Simulation summary

## fergusonite YNbO4, Se incorporated on the Nb sublattice (Se_{Nb}), substitution level 1/4
TPSS results
remark: doubtful
computed largest spacing between adjacent energy levels near the Fermi level: 1.514 eV
experiment: undoped YNbO4 (monoclinic fergusonite, C2/c): band gap 4.56 eV (powder, 300 K, diffuse reflectance)